Calculated properties

ZrVP2Cl2, nanosheet, on the lattice of ZrVAs2Cl2
functional: AM05
density of states N(E) averaged over approximately EF ± 0.2 eV: 0.641 states/eV per atom
near-EF spin polarization: 72.80 %
maximum local spin moment: 0.850 μB

Ti2Ta2VN5 [I4mm]
functional: RPBE
atomic volume: 10.2 A^3/atom

magnesium scandium sulfide thiospinel, started as I-42d
functional: GGA-PBEsol
ΔE (vs. I41/amd phase): 0.01 meV/atom

Sn4S2SeTe [Pm], +0.5% biaxial strain in the (100) plane
functional: rev-vdW-DF2
length of lattice vector a: 4.571 angstrom
b-axis length: 4.182 angstrom
c: 11.66 angstrom
mass per unit volume: 5.556 g/cm3
mean NN distance: 2.714 angstrom
shortest S nearest-neighbour distance: 2.619 angstrom

PbSnSSe [R3m], +2% biaxial strain in the (0001) plane, other dimensions held
functional: LDA (VWN)
calculated electronic band gap: 0.00 eV

Na10EuSn12 [I-43m]
functional: PBE+U
maximum local spin moment: 6.730 μB

ScMoGa2 [Pmm2], -1% biaxial strain in the (001) plane
functional: SCAN
density of states N(E) averaged over approximately EF ± 0.2 eV: 0.611 states/eV per atom
⟨vF⟩: 3.391 10⁵ m/s
strain energy per atom: 2.449 meV/atom
mean in-plane stress (negative in compression): -2.094 GPa

AuCu3OS [R3m]
functional: GGA-PBE
remark: doubtful
length of lattice vector a: 6.561 angstrom
c: 8.488 angstrom
average distance from the Au site to its 2 nearest neighbors: 2.190 angstrom

IrGe [Pnma], -1% biaxial strain in the (001) plane
functional: r²SCAN
atomic volume: 15.6 A^3/atom
experiment: unstrained IrGe (Pnma): volume 15.37 Å³/atom (diffraction)

Mg2HgZnO4 [P4mm]
functional: GGA-PBEsol
atomic volume: 11.3 A^3/atom

LaYOsMg [F-43m]
functional: PET-MAD-S 1.6 (machine-learned potential)
vL (polycrystal): 3.361 km s⁻¹
aggregate shear-wave velocity VS: 1.610 km s⁻¹
θD from the mean sound velocity: 188.2 K

PdAgCu2 [P4/mmm], +0.75% biaxial strain in the (001) plane
functional: GGA-PBEsol
out-of-plane strain ε⊥ for the (001) orientation: -1.260 %

W2PtAl5 [P4/mmm]
functional: PET-OMat-S (machine-learned potential)
C44: 72.82 GPa

Ni2AlAs [Pmn21]
functional: r²SCAN
density of states N(E) averaged over approximately EF ± 0.2 eV: 0.294 states/eV per atom

ordered Hf0.5Ti0.5Ge [Pmma], +1.2% biaxial strain in the (001) plane
functional: GGA-PBEsol
first-shell Ge bond distance (max.): 3.071 angstrom
out-of-plane strain ε⊥ for the (001) orientation: -1.534 %

Cd2SO [P4/mmm]
functional: GGA-PBEsol
density of states N(E) averaged over approximately EF ± 0.2 eV: 0.016 states/eV per atom

ZrNb [R-3m]
functional: GGA-PBE
mass per unit volume: 7.381 g/cm3
mean NN distance: 3.079 angstrom
length of lattice vector a: 3.086 angstrom
c: 15.07 angstrom
average distance from the Zr site to its 12 nearest neighbors: 3.083 angstrom

scheelite-type calcium molybdate [I41/a], -1.5% biaxial strain in the (001) plane
functional: GGA-PBEsol
atomic volume: 12.5 A^3/atom
experiment: unstrained CaMoO4 (I41/a): volume 12.99 Å³/atom (298 K, diffraction)

VMo4Si10 [I4/mmm]
functional: revTPSS
atomic volume: 13.1 A^3/atom

alpha-germanium telluride [R3m], +1.6% biaxial strain in the (11-20) plane
functional: WC
remark: doubtful: the gap is so narrow that the bands may be inverted
harmonic average of the effective mass of holes over crystal directions: 0.139 m_e
experiment: GeTe (R3m): hole mass 0.3 m_e (2e+20 carriers per cm³, density-of-states)

ordered Mg0.25Cd0.75Te [P3m1], +3% uniaxial strain along [11-20], other dimensions held
functional: GGA-PBE
strain energy per atom: 4.815 meV/atom
uniaxial normal stress (compression negative): 1.527 GPa

Ta2NbN3 [P-62m], +3% shear strain between [1-100] and [11-20]
functional: WC
calculated electronic band gap: 0.00 eV

MnFePtCo [P4mm], -1.5% uniaxial strain along [001]
functional: GGA-PBEsol
length of lattice vector a: 2.851 angstrom
c: 6.193 angstrom
mass per unit volume: 12.03 g/cm3
mean NN distance: 2.489 angstrom
shortest Pt nearest-neighbour distance: 2.639 angstrom
first-shell Pt bond distance (max.): 3.155 angstrom

27R-silicon carbide [R3m], +2% uniaxial strain along [1-100]
functional: MACE-MPA-0 (machine-learned potential)
atomic volume: 10.7 A^3/atom
experiment: unstrained SiC (27-layer polytype, R3m): volume 10.34 Å³/atom (diffraction)

manganese monogermanide [P213]
functional: GGA-PBE
formation enthalpy: -0.13 eV atom⁻¹

magnesium silicon nitride [P3m1]
functional: PET-MAD-S 1.6 (machine-learned potential)
C44: 73.37 GPa
ν (Hill average): 0.240
vL (polycrystal): 9.619 km s⁻¹
aggregate shear-wave velocity VS: 5.623 km s⁻¹
θD from the mean sound velocity: 839.8 K
experiment: MgSiN2 (Pna21): Poisson's ratio 0.246 (powder), longitudinal speed of sound 10.33 km/s (polycrystal), transverse speed of sound 5.99 km/s (polycrystal), Debye temperature 900 K (polycrystal, from elastic constants)

Ba2TiPbO6 [Amm2]
functional: SevenNet-0 (machine-learned potential)
formation enthalpy: -2.43 eV atom⁻¹

TiW [Cmmm]
functional: PBEsol+SOC
density of states N(E) averaged over approximately EF ± 0.2 eV: 1.383 states/eV per atom
⟨vF⟩: 3.864 10⁵ m/s

LiGa2 [P6/mmm]
functional: PET-MAD-S 1.6 (machine-learned potential)
remark: without LO-TO splitting
highest Γ-point phonon frequency: 269 cm⁻¹

ordered AlP0.75As0.25 [I-42m], +0.5% biaxial strain in the (001) plane
functional: GFN1-xTB (tight binding)
atomic volume: 21.5 A^3/atom

nickel bromide [R-3m]
functional: r2SCAN+rVV10
maximum local spin moment: 1.496 μB
experiment: ordered moment 2 μB (for Ni)

calcium nitride chloride [R-3m]
functional: GGA-PBE
average high-frequency dielectric constant: 4.667